- FeRh2Zn (P4/mmm): r2SCAN meta-GGA maximum on-site magnetic moment 3.46 Bohr magnetons, saturation magnetic polarisation Js 0.00 T, magnitude of the spin polarisation P at the Fermi energy 0.0 %, ferromagnetic stabilization energy relative to the lowest competing magnetic order -7 meV per magnetic atom
- K2LiCrF6 (P4/mmm): r²SCAN+U maximum on-site magnetic moment 2.37 Bohr magnetons, saturation magnetic polarisation Js 0.00 T, ferromagnetic stabilization energy relative to the lowest competing magnetic order -12 meV per magnetic atom
- Mn5P3 (Imm2): r2SCAN meta-GGA maximum on-site magnetic moment 3.78 Bohr magnetons, saturation magnetic polarisation Js 0.37 T, magnitude of the spin polarisation P at the Fermi energy 10 %, ferromagnetic stabilization energy relative to the lowest competing magnetic order -216 meV per magnetic atom
- CeRhSi (Pnma): r2SCAN meta-GGA maximum on-site magnetic moment 0.75 Bohr magnetons
- Sr2CoSi2O7 (P-42_1m): r²SCAN+U maximum on-site magnetic moment 2.51 Bohr magnetons, saturation magnetic polarisation Js 0.00 T, ferromagnetic stabilization energy relative to the lowest competing magnetic order -3 meV per magnetic atom [expt.: ordered moment = 2.94 μB (single crystal, for Co, 2.3 K, single-crystal neutron diffraction), saturation moment per atom = 0.2917 μB (single crystal, in a saturating field, 2 K, high-field magnetization up to 32 T)]
- Na6Mn2Cl11 (P-1): r²SCAN+U maximum on-site magnetic moment 4.18 Bohr magnetons, saturation magnetic polarisation Js 0.00 T, magnitude of the spin polarisation P at the Fermi energy 0.0 %, ferromagnetic stabilization energy relative to the lowest competing magnetic order -8 meV per magnetic atom
- LiCuSbO4 (P2/c): r²SCAN+D4 maximum on-site magnetic moment 0.65 Bohr magnetons, saturation magnetic polarisation Js 0.00 T, ferromagnetic stabilization energy relative to the lowest competing magnetic order -10.5 meV per magnetic atom
- Ba2MnSbO6 (I4/mmm): r2SCAN meta-GGA maximum on-site magnetic moment 3.28 Bohr magnetons, saturation magnetic polarisation Js 0.35 T
- EuIn4 (C2/m): r2SCAN meta-GGA maximum on-site magnetic moment 6.93 Bohr magnetons, saturation magnetic polarisation Js 0.00 T, magnitude of the spin polarisation P at the Fermi energy 0.0 %, ferromagnetic stabilization energy relative to the lowest competing magnetic order -1 meV per magnetic atom
- Lu2Co5B4 (Fmmm): r2SCAN meta-GGA (remark: the magnetic order is undecided) maximum on-site magnetic moment 0.22 Bohr magnetons, saturation magnetic polarisation Js 0.02 T, magnitude of the spin polarisation P at the Fermi energy 26 %, ferromagnetic stabilization energy relative to the lowest competing magnetic order 1 meV per magnetic atom
- CuCl2 (copper dichloride) (Cc): r2SCAN meta-GGA maximum on-site magnetic moment 0.57 Bohr magnetons, saturation magnetic polarisation Js 0.00 T, ferromagnetic stabilization energy relative to the lowest competing magnetic order -3 meV per magnetic atom [expt.: CuCl2 (monoclinic layered, C2/m): ordered moment = 0.5 μB (for Cu, 2 K, neutron powder diffraction)]
- Sr3Mo4O13 (I4/mmm): r2SCAN meta-GGA maximum on-site magnetic moment 0.37 Bohr magnetons, saturation magnetic polarisation Js 0.00 T, magnitude of the spin polarisation P at the Fermi energy 0.0 %, ferromagnetic stabilization energy relative to the lowest competing magnetic order -18 meV per magnetic atom